Calculations on KGaGeS4 (space group I-4, #82) with DD-RSH-CAM yield a calculated smallest direct gap of 4.845 eV.

Experiment gives unstrained GeO2 (P42/mnm) a volume of 9.26 Å³/atom (diffraction). With DFT (PBEsol), we obtain for alpha-cristobalite GeO2 (space group P41212, #92) (+2.25% uniaxial strain along [100]) a cell volume per atom of 15.1 A^3/atom.

Calculations on HfSi5Mo2Ru4 (space group I4/mmm) with r2SCAN+SOC yield a cell volume per atom of 13.6 A^3/atom.

Calculations on GaAl3P3Sb (space group Pmm2) (on the lattice of GaAl3P3As) with WC yield a calculated VBM–CBM gap of 0.56 eV.

Calculations on Zn3Ga2Se6 (space group R3, #146) (-1% uniaxial strain along [0001]) with DFT (r2SCAN) (remark: without LO-TO splitting) yield a highest Γ-point phonon frequency of 250 cm^-1.

Calculations on K2Ti2O5 (space group C2/m, #12) with SevenNet-0 (machine-learned potential) yield a cell volume per atom of 16.2 A^3/atom.

With hybrid DFT (HSE06), we obtain for HfNb2O7 (space group Pa-3, #205) (on the lattice of HfV2O7) a calculated smallest direct gap of 5.532 eV.

Calculations on Ti4Fe (space group I4/m, #87) with MACE-MPA-0 (machine-learned potential) (remark: without LO-TO splitting) yield a highest Γ-point phonon frequency of 227 cm^-1.